Simulation summary

| Compound | Space group | Functional | Result | experiment |
|---|---|---|---|---|
| Ba19Se21 | P-1, no. 2 | r²SCAN+rVV10 | D_calc 4.91 g cm⁻³; ΔE vs. competing phases 43 meV per atom; cohesive energy (E_coh) 4.71 eV/atom | - |
| Rh3Ta4O12 | Immm, no. 71 | r²SCAN | cell volume per atom 11.6 Å³/atom | - |
| Ba3PbBi4O12 | P1 | PBE0 | cell volume per atom 16.4 Å³/atom | - |
| Ga2SiO4 | Pna21, no. 33 | r²SCAN | shear modulus 25 GPa; Young's modulus E 61 GPa | - |
| BaSe3 | P-421m, no. 113 | r²SCAN | theoretical direct band gap 1.40 eV | smallest direct gap 1.7 eV (powder, optical absorption edge) |
| NaZn5V5O17(SO4) | P1, no. 1 | r²SCANh | formation energy -2.15 eV/atom | - |
| HfTiNb2C4 | I-4m2, no. 119 | r²SCAN | K_0 283 GPa | - |
| Ta2S | P4/ncc, no. 130 | r²SCAN+rVV10 | cell volume per atom 18.2 Å³/atom | Ta2S (Pbcm): volume 17.35 Å³/atom (diffraction) |